2H-WS2 (P63/mmc), sheet, 4 layers | revTPSS | electron affinity 4.06 eV; vs experiment: WS2 (R3m): electron affinity = 3.62 eV (film, 1 layer, inverse photoemission with UPS)
CoNi2Si6 (Immm), substitutional aluminum impurity at the silicon site (Al_{Si}) (next to 2 Co and 2 Ni), 1 in 24 | PET-OMAD-S (machine-learned potential) | substitution energy -0.23 eV
PtSn4(001) surface (Ccce), 9.6 Å film | r2SCAN+SOC | work function 4.44 eV; vs experiment: PtSn4 (orthorhombic PtSn4, Ccce): work function = 4.7 eV (film, (010) face, photoemission secondary electron cut-off)
Mg2SnSiN4 (Ama2) | HSE06@PBE | theoretical widest gap near the Fermi level 2.164 eV | theoretical gap between filled and empty levels 2.164 eV
ZrN (zirconium nitride) (P63/mmc), (10-10)-oriented surface, 11.0 Å film | PBEsol | surface energy 2.41 J/m2
Si9C8As (Cm), middle pair | r2SCAN (remark: doubtful) | interaction energy of the pair (negative for attraction) -1.125 eV
In2SeS (R3m), substitutional tellurium impurity at the sulfur site (Te_{S}), 1 in 7 | PBE+D3(BJ) | substitution energy 0.68 eV
ScIn3AlN5 (R3m) | PBEsol | theoretical widest gap near the Fermi level 0.511 eV | theoretical gap between filled and empty levels 0.511 eV
HgTe (mercury telluride) (F-43m), (110)-oriented surface, 7.1 Å film | PBE | electron affinity 4.27 eV; vs experiment: HgTe (F-43m): electron affinity = 5.5 eV
ScYAlN3 (P3m1), substitutional zinc impurity at the yttrium site (Zn_{Y}), 1 in 4 | LDA | lattice constant a 3.113 Å | lattice constant c 7.655 Å | mean distance from the doped site to its 6 nearest neighbours 2.316 Å | change in volume per atom -2.715 %
Ni2GeSi (Pmm2) | PBEsol (remark: without LO-TO splitting) | highest zone-center phonon frequency 366 cm-1
ZnSnAsSb(11-20) surface (R3m), 6.4 Å film | r2SCAN+SOC (remark: doubtful: it includes the strain energy of another functional's geometry) | surface energy 0.56 J/m2
Sc2YInAl2N6 (P1), C substituting for N (site 2 of 6), 8.33% C | LDA | net spin moment of the cell 1 μB | largest spin moment on one atom 0.555 μB
bcc lithium, neutral lithium interstitial (Li_{i}), 54-atom cell, from the pure elements | r2SCAN | formation energy 0.56 eV
B3 aluminum phosphide(110) surface, 17.4 Å film | PET-OMAD-S (machine-learned potential) | surface energy 1.02 J/m2
rock-salt indium nitride(001) surface, 7.0 Å film | PBEsol | mean distance to the nearest neighbour 2.302 Å | distance between the film's outermost nuclei 4.610 Å | shortest distance between two atoms 2.299 Å
IrCoGeSi(100) surface (P21), 18.8 Å film | revPBE | work function 4.54 eV
TiGeSi2N4O2 (P1) | r2SCAN+D3(BJ)-ATM (remark: doubtful) | mean electron effective mass 2.15 m_e
alpha-boron suboxide | r2SCAN | lattice constant a 5.377 Å | lattice constant c 12.28 Å | density 2.620 g/cm³ | mean distance to the nearest neighbour 1.577 Å | mean distance from B to its nearest neighbour 1.591 Å; vs experiment: a = 5.374, c = 12.331 Å (diffraction), density = 2.65 g/cm³ (B4C type, powder, calculated from cell for B12O2, X-ray density)
Y2Hf2O7 (yttrium hafnate) (C2/m), (010)-oriented surface, 14.1 Å film | PBEsol | surface energy 1.30 J/m2
MgZn3I8 (P-3m1) | LDA | bulk modulus 33 GPa
TiIrO4, (100)-oriented film, about 10 Å thick ({110} on the underlying tetragonal axes), with Se for the outermost O | PBE | density of states within about 0.2 eV of the Fermi level 0.604 states/eV per atom
TaAsP(100) surface (C2/m), 15.9 Å film | LDA (remark: doubtful: it includes the strain energy of another functional's geometry) | surface energy 1.93 J/m2
MoSeTe (P-3m1) | PBE0@PBE | theoretical smallest direct gap 2.433 eV
In2GaAl3N6 (P3m1), neutral indium-on-aluminum antisite (In_{Al}) (site 2 of 3), 36-atom cell | HSE06@PBE | theoretical widest gap near the Fermi level 1.912 eV | theoretical gap between filled and empty levels 1.912 eV
Rb3As (rubidium arsenide) (P63/mmc), substitutional sulfur impurity at the arsenic site (S_{As}), 1 in 6 | r2SCAN | lattice constant a 6.068 Å | lattice constant c 10.75 Å | mean distance from the doped site to its 11 nearest neighbours 3.782 Å | change in volume per atom -0.318 %
AgAlSSe (Cc) | PBEsol | shortest distance between two atoms 2.272 Å
Ta2BP (R-3m), neutral interstitial carbon atom (C_{i}), 28-atom cell, from the pure elements | PBEsol | formation energy 2.79 eV
Ca3S2Se(11-20) surface (P-6m2), 4.0 Å film | PET-OMat-S (machine-learned potential) | surface energy 0.57 J/m2
InGaSSe (R3m), 2D form, 1 layer | PET-OMAD-S+D3(BJ) (machine-learned potential) | formation energy -0.45 eV/atom
CoPd (Pmmn) | MEAM (force field) (remark: doubtful: it relaxed to a cell whose proportions differ from the given one's by over 8%) | volume 13.0 Å³/atom
BiSb3Se2S4 (Cm) | PBE+D3(BJ) | density 5.735 g/cm³ | mean distance to the nearest neighbour 2.737 Å | lattice constant a 18.53 Å | lattice constant b 3.952 Å | lattice constant c 6.858 Å | β of the conventional cell 97.19 °